crystal, space group, case, functional, remark, result, experiment
reaction MoOCl4* + H* → MoOCl3* + HCl* on Si-terminated Mo5Si3(110), -, -, harmonic transition-state theory on rev-vdW-DF2, this method missed its lab check on barriers; a bond is so stretched that an adsorbate may be little more than its pieces, "log10 of the backward rate constant in s⁻¹ (300 °C, per site at unit coverages) 0.2", -
the gas-phase dissociation CH2OH → HCHO + H, -, parent molecule: hydroxymethyl radical, B2GP-PLYP-D3(BJ)//ωB97X-D3(BJ), not checked against measurements, bond dissociation energy at 0 K 1.19 eV, -
the gas-phase reaction WF5 → WF4 + F, -, -, PBE0-D3(BJ), -, reaction enthalpy at 298 K 453.0 kJ/mol; reaction entropy at 298 K and 1 bar 116 J/(mol K), -
zinc-blende GeSi, -, "Se at the Ge position (Se(Ge)), ordered model, q = +1, S = 1/2, without phonon-carrier scattering, n_def = 1×10²⁰ cm⁻³", PBEsol (partly with r2SCAN force constants) + T-matrix and Boltzmann transport, "the same calculation in r2SCAN missed its lab check on dopants that give free carriers; leaves out scattering by the defect's spin or reorientation; from a small supercell, whose images affect the defect strongly; the real, disordered material conducts heat much less well", mean phonon-defect scattering rate (0.5 THz) 0.054 ns⁻¹; mean phonon-defect scattering rate (1 THz) 1.0 ns⁻¹; mean phonon-defect scattering rate (1.5 THz) 7.3 ns⁻¹; mean phonon-defect scattering rate (2 THz) 52 ns⁻¹; mean phonon-defect scattering rate (3 THz) 41 ns⁻¹; mean phonon-defect scattering rate (4 THz) 33 ns⁻¹, -
gaseous Zr(NEt2), -, name: (diethylamido)zirconium, B2GP-PLYP-D3(BJ)//ωB97X-D3(BJ), not checked against measurements; spin-contaminated; an electronic state is unsure, anion vertical detachment energy 0.43 eV, -
"In-Ga-Zn oxide (amorphous, 1:2:1 metal atomic ratio)", -, "O atom (neighbours Ga at 1.88 Å (which has 3 O), In at 2.10 Å (6 O), In at 2.24 Å (6 O); 3.44 Å from the defect) at an O vacancy (charge +1; the missing O was bonded to 1 In, 1 Ga and 1 Zn; nearest metals Ga at 1.9 Å, Zn at 2.0 Å, In at 2.9 Å, Ga at 3.1 Å and Ga at 3.2 Å)", r2SCAN, not checked against measurements; a learned potential made the glass; this form is never the stable one in HSE06, isotropic ¹⁷O hyperfine coupling -52.5 MHz; principal ¹⁷O hyperfine value (smallest in size) -38.7 MHz; principal ¹⁷O hyperfine value (middle in size) -39.1 MHz; principal ¹⁷O hyperfine value (largest in size) -79.9 MHz, -
bare (0001)-oriented ruthenium surface, -, "surface Ru atom (bonded to 9 Ru, and to Ru of the adsorbate; level with the adsorbate-free surface's top heavy atom; one of 3 alike) beside the adsorbed product of the step RuCp2 → Ru(C5H5)* + C5H5*, coverage 0.99 × 10¹⁴ cm⁻²", r2SCAN on r2SCAN+rVV10 geometries, the product may have lower forms, "Bader charge of Ru (ground state) -0.04 e; Bader charge of Ru (with the core hole, counting its charge) -0.35 e", -
"Mo (110), bare", -, "reaction MoCl5 → MoCl4* + Cl* at a full inhibitor layer of 2,2,6,6-tetramethyl-3,5-heptanedione (enol) (bound by Hthd → C11H19O2* + ½ H2; 1.3 per nm²), less one molecule per cell,, 1.54 nm² slab cell, gas phase at 10 Pa", transition-state theory on rev-vdW-DF2//r2SCAN+rVV10, not checked against measurements; an upper limit; its electronic state is in doubt; with estimated vibrations, "log10 of the net rate per site in s⁻¹, ignoring competing reactions (250 °C) 4.1; log10 of the net rate per site in s⁻¹, ignoring competing reactions (400 °C) 4.1; log10 of the net rate per site in s⁻¹, ignoring competing reactions (550 °C) 4.0", -
regular network O atom close to the interface of amorphous HfO2 on amorphous InGaZnO4, -, "5.7 Å into the amorphous HfO2 from interface 1, total charge +1, reaction: O-H → H on another O, sought towards the channel's middle", r2SCAN + transition-state theory with a kT/h prefactor, one path at one site in one model; an end point may not be fully relaxed; not checked against measurements, log10 of the zero-point-corrected forward rate per second (at 125 °C) 6.8; log10 of the zero-point-corrected forward rate per second (at 400 °C) 9.5; log10 of the zero-point-corrected reverse rate per second (at 125 °C) 9.8; log10 of the zero-point-corrected reverse rate per second (at 400 °C) 11.3, -
gas-phase reaction HfCl4 + H2O → HfCl3(OH) + HCl, -, -, ωB97M(2)//PBE0-D3(BJ), not checked against measurements, reaction enthalpy at 298 K 11.0 kJ/mol, -
the gas-phase reaction MoOCl4 + cyclo[OSiH2OSiH2OSiH2OSiH2] → MoO(OSiH2OSiH2OSiH2OSiH2Cl)Cl3, -, second reactant: a molecular model of a siloxane ring of four Si; surface modeled: silica, ωB97M-V//ωB97X-D3(BJ), -, Eckart tunneling factor at the highest transition state (100 °C) 1; Eckart tunneling factor at the highest transition state (200 °C) 1; Eckart tunneling factor at the highest transition state (300 °C) 1; Eckart tunneling factor at the highest transition state (400 °C) 1, -
one Ne atom on free-standing graphene with a six-atom hole (one ring), -, at the transition state for permeation, rev-vdW-DF2 on r2SCAN+rVV10 geometries, -, size of the largest atomic moment that opposes the main one (in its PAW sphere) 0.53 μB; size of the largest atomic moment (in its PAW sphere) 0.53 μB, -
amorphous InGaZnO4 (a-InGaZnO4), -, "O atom (bonded to 2 In and 1 Ga at 1.91 to 2.10 Å), defect-free, melt-quenched sample 1", HSE06 on r2SCAN geometries, such values missed their lab check; a learned potential made the glass, quadrupole coupling C_Q of ¹⁷O 5.25 MHz, -
bare TiN(100) versus amorphous SiO2 with 4.1 OH per nm², -, "initial uptake of MoCl5 after the inhibitor methanethiol (100 Pa; a full layer wherever it stays), at 10 Pa precursor", transition-state theory on optB88-vdW//r2SCAN+rVV10 (no better than guessing on published processes), "r2SCAN+rVV10 missed its lab check on sticking probabilities; first steps on ideal surfaces, not a film's selectivity; one patch of a glass that a learned potential made; the limits are for a further step that takes 1 s or no time; the slab has a lower form; this approach missed its lab check on selectivity; uptake on SiO2 may be too low; uptake on TiN(100) is rough", lower limit of log10 of the uptake rate on TiN(100) over that on SiO2 (400 °C) -2.5; upper limit of log10 of the uptake rate on TiN(100) over that on SiO2 (400 °C) 0.4, -
"rearranged fluorinated (-111)-oriented monoclinic ZrO2 surface with F, after adsorption of 3.0 × 10¹⁴ HF molecules/cm²", -, "removal of one surface atom as H2O(g), A = 1.33 nm² per surface cell", rev-vdW-DF2//r2SCAN+rVV10, "not checked against measurements; a rebuilt layer, which a real surface needn't reach; an upper bound", "removal energy (at the easiest site found, with any ligands taken from the surface) 1.46 eV", -
Hf(NMe2)4 adsorbed on bare TiN(100), -, "coverage 0.86 × 10¹⁴ cm⁻², molecular state", rev-vdW-DF2, the same calculation in r2SCAN+rVV10 missed its lab check, adsorption energy (negative if bound) -2.52 eV, -
elemental silicon-I, -, "Cl–S defect pair (Cl(i)–S(Si)), charge 0, spin 1/2, about Cs symmetry, nucleus: Si with 4 Si at 2.35 to 2.36 Å, 5.61 Å from the atom with the most spin, mean of 2 alike", HSE06, the isotropic part lacks core polarization, isotropic ²⁹Si hyperfine coupling a -35.9 MHz; axial ²⁹Si hyperfine coupling b (A∥ = a + 2b) -1.90 MHz, -
excess nitrogen atom in a-Ta4N5, -, "in one cell, at the most stable site, with nearby atoms Ta 2.11, Ta 2.15, Ta 2.17, Ta 2.19, Ta 2.32 Å away, without zero-point energy", r2SCAN, "not checked against measurements; the glass itself settled at a site, which makes this unsure; a most stable site has a host atom moved to another place, and a lower one may have been missed; a learned potential made the glass", "solution energy at the most stable site (per atom, from N2 gas) -1.81 eV", -
gas-phase reaction HfCp(OiPr)3 → HfCp(OH)(OiPr)2 + propene, -, -, ωB97M(2)//PBE0-D3(BJ), not checked against measurements, reaction enthalpy at 298 K 74.9 kJ/mol, -
"one W atom on free-standing monolayer h-BN with a 21.8° tilt boundary of pentagons and heptagons, with N-N bonds", -, where it lands from above, r2SCAN+rVV10, this method missed its lab check, height above the sheet's mid-plane 2.65 Å, -
"initially bare bixbyite In2O3(111), after replacing 5.1 O per nm² by 2 Br each", -, 1.78 nm² cell, rev-vdW-DF2//r2SCAN+rVV10, "a rebuilt layer, which a real surface needn't reach", shift of the vacuum level from the unmodified surface (against the potential deep in the slab) 1.52 eV, -
He + B system (two neutral atoms in free space), -, "lowest-energy electronic solution found, vs. two non-interacting atoms", scalar-relativistic MP2, not checked against measurements, interaction energy (2 Å apart) 0.289 eV; interaction energy (2.2 Å apart) 0.150 eV; interaction energy (2.4 Å apart) 0.073 eV; interaction energy (2.6 Å apart) 0.033 eV, -
gaseous Ti(NCO)(OMe)3⁺, -, "doublet, cation of: (isocyanato)trimethoxotitanium", ωB97X-D3(BJ), -, Ti-N distance 1.868 Å; shortest Ti-O distance (center to ligand) 1.721 Å; longest Ti-O distance (center to ligand) 2.058 Å; smallest N-Ti-O angle 104 degrees; largest N-Ti-O angle 114 degrees; smallest O-Ti-O angle 105 degrees, -
"In-Ga-Zn oxide (amorphous, 1:1:2 metal atomic ratio)", -, "O atom (neighbours Zn at 2.05 Å (which has 4 O), In at 2.18 Å (6 O), In at 2.21 Å (5 O), In at 2.29 Å (5 O); 2.87 Å from the defect) at an O vacancy holding one H (charge +1; as H on metal; the missing O was bonded to 1 In, 1 Ga and 2 Zn; nearest metals Zn at 1.9 Å, Ga at 1.9 Å, In at 2.2 Å, Zn at 2.4 Å and In at 3.4 Å)", r2SCAN, such values missed their lab check; a learned potential made the glass, quadrupole coupling C_Q of ¹⁷O -2.51 MHz; field-gradient asymmetry η 0.81, -
gaseous SnMe2(CF3), -, name: dimethyl(trifluoromethyl)tin, binary-encounter-Bethe (BEB) theory on Hartree-Fock orbitals with an ωB97M-V threshold, not checked against measurements, total electron-impact ionization cross section at 10 eV 0.293 Å²; total electron-impact ionization cross section at 12 eV 0.680 Å²; total electron-impact ionization cross section at 15 eV 1.57 Å²; total electron-impact ionization cross section at 20 eV 3.96 Å²; total electron-impact ionization cross section at 30 eV 8.20 Å²; total electron-impact ionization cross section at 50 eV 12.1 Å², -
In2 Ni1 Y1, "Cmcm, #63", b > c > a, r2SCAN, -, lattice constant a 4.316 Å; lattice constant b 10.458 Å; lattice constant c 7.303 Å, "a = 4.315, b = 10.42, c = 7.3 Å (diffraction, on the paper's own axes)"
Si dangling bond (backed by two O and one Si) with added F near the interface of SiO2 on Si(111), -, "depth in a-SiO2 = 1.4 Å, relative to interface 1", r2SCAN, "one site in one model; the site was built around H, so may be tight; a lower structure may be missing; not checked against measurements", "passivation reaction energy (negative if exothermic) exchanging atoms with F2 molecules (Fermi level at mid-gap of Si) -5.90 eV; passivation reaction energy (negative if exothermic) from HF, releasing 1/2 H2 (Fermi level at mid-gap of Si) -3.08 eV", -
O dangling bond (backed by three Hf) with added H near the interface of amorphous HfO2 on monolayer MoS2, -, "depth in a-HfO2 = 2.0 Å, relative to interface 1", HSE06+D3(BJ), one site in one model; the carrier is trapped on other atoms nearby; a lower structure may be missing; not checked against measurements, binding energy (positive if bound) relative to interstitial H 5.4 Å into the amorphous HfO2 (Fermi level at the VBM of monolayer MoS2) -0.20 eV, -
"In-Ga-Zn oxide (amorphous, 3:1:2 metal atomic ratio)", -, "O atom (bonded to 1 In, 1 Ga and 2 Zn at 1.85 to 2.54 Å), defect-free, melt-quenched sample 7", r2SCAN with semicore states, such values missed their lab check; a learned potential made the glass, quadrupole coupling C_Q of ¹⁷O 3.61 MHz, -
"formation of solid MoSi2 from Mo(CO)6(g), 2 SiCl4(g) and 4 H2(g) with release of 6 CO(g) and 8 HCl(g)", -, -, optB88-vdW//rev-vdW-DF2, "this method missed its lab check, putting depositions too far uphill", electronic reaction energy 10.20 eV; reaction free energy with each gas at 1 bar (200 °C) 4.91 eV; reaction free energy with each gas at 1 bar (300 °C) 3.87 eV; reaction free energy with each gas at 1 bar (400 °C) 2.85 eV, -
zinc-blende InAs, F-43m, "interstitial Na, with the pure elements as reservoirs", r2SCAN+rVV10 with HSE06 band edges, a lower state may be missing; not checked against measurements, formation energy with Fermi level in mid gap -0.60 eV; most stable charge with Fermi level in mid gap 1 e, -
B + Co system (two neutral atoms in free space), -, lowest-energy spin-unrestricted solution found, scalar-relativistic r2SCAN, -, expectation value of S² (0.35 Å apart) 0.00; expectation value of S² (0.4 Å apart) 2.00; expectation value of S² (0.45 Å apart) 2.00; expectation value of S² (0.5 Å apart) 2.00; expectation value of S² (0.6 Å apart) 2.00; expectation value of S² (0.7 Å apart) 0.40, -